Computed values

BaSn6 (Cmcm) | DFT-HSE06 | average DOS within approximately ±0.4 eV of the Fermi level 0.272 states/eV per atom
Mn₂Ga₅ (P4/mbm), ε_biax = +2.4% in the (110) plane | DFT-HSE06 | average DOS within approximately ±0.4 eV of the Fermi level 0.336 states/eV per atom | spin polarization around the Fermi energy -11.49 % | highest spin moment of any atom 3.744 μB; vs measured: unstrained Mn2Ga5 (P4/mbm): ordered moment = 1.777 μB (for Mn, neutron diffraction)
Hf4NiSb (P4/mcc) | DFT-HSE06 | average DOS within approximately ±0.4 eV of the Fermi level 0.667 states/eV per atom
WAu₃ (Pmmn) | DFT-PBEsol | average DOS within approximately ±0.4 eV of the Fermi level 0.981 states/eV per atom | Hill shear modulus 55.08 GPa | isotropic Young's modulus in the Voigt–Reuss–Hill (VRH) scheme 152.3 GPa | Voigt-Reuss-Hill Poisson ratio ν_VRH 0.383 | longitudinal sound velocity vl (polycrystalline) 3.858 km/s | transverse acoustic velocity vT in polycrystalline form 1.683 km/s
Sc₈AsPBi₆ (Immm), ε_biax = +1% in the (100) plane, all other strains zero | DFT (LDA) | average DOS within approximately ±0.4 eV of the Fermi level 0.292 states/eV per atom
Ba2Pd3As3 (Immm) | DFT-PBEsol | average DOS within approximately ±0.4 eV of the Fermi level 0.392 states/eV per atom
Nb₂MoAl (P4₂/mmc) | DFT-PBEsol | average DOS within approximately ±0.4 eV of the Fermi level 0.776 states/eV per atom | energy relative to the Fm3̄m ordering -46.89 meV per atom
FeIr₃ (Pm3̄m), under uniaxial strain of -1.6% in the [001] direction | BEEF-vdW | average DOS within approximately ±0.4 eV of the Fermi level 1.107 states/eV per atom | highest spin moment of any atom 2.695 μB | energy difference ΔE with respect to the unstrained lattice 3.617 meV per atom | uniaxial stress (tension positive) -5.000 GPa